Computed values

Crystal & Symmetry & System & Functional & Mean atomic volume [A^3/atom] & measured \\
\hline
AgAs$_{2}$BaRh & I$\bar{4}$m2 & +1.5% (001) biaxial strain & PBE & 23 & - \\
Fe$_{3}$Ni$_{2}$Pt & C2/m & +1% (001) biaxial strain & PET-OMat-S (machine-learned potential) & 12 & - \\
InNaY$_{2}$Zn$_{8}$ & Pmm2 & -0.8% uniaxial strain parallel to [001] & CHGNet 0.3.0 (machine-learned potential) & 19 & - \\
Hf$_{2}$Se$_{6}$Sn & P$\bar{3}$m1 & - & PBE+D3(BJ) & 25 & - \\
CoGaSm & Pnma & - & PBE & 21 & volume = 18.65 Å³/atom (diffraction) \\
As$_{2}$BaCoFe & I$\bar{4}$m2 & -1.2% (100) biaxial strain & MACE-MPA-0 (machine-learned potential) & 19 & - \\
InGa4YN6 & P3m1 & -1.5% biaxial strain in the (0001) plane & PET-OMat-S (machine-learned potential) & 13 & - \\
Bi$_{5}$SbSe$_{2}$Te$_{7}$ & P3m1 & -0.5% (0001) biaxial strain & GFN1-xTB (tight binding) & 29 & - \\
Ta3VO10 & Amm2 & - & r2SCAN & 16 & - \\
Sn & Pm$\bar{3}$m & - & PBE+D3 & 30 & Sn (I41/amd): volume = 27.05 Å³/atom (diffraction) \\
PtPdSe4 & P21/c & - & rev-vdW-DF2 & 22 & - \\
GePdPt$_{3}$Si$_{3}$ & Pm & +1.6% (001) biaxial strain & PET-MAD-S 1.6 (machine-learned potential) & 16 & - \\
CN$_{7}$Zr$_{8}$ & C2/m & - & PBE & 12 & - \\
BP$_{2}$Sb & P$\bar{4}$m2 & - & r2SCAN & 18 & - \\
Mg5S4Te & R-3m & - & LDA & 19 & - \\
CdHg$_{3}$STe$_{3}$ & Pmm2 & +2.25% uniaxial strain parallel to [100] & LDA & 31 & - \\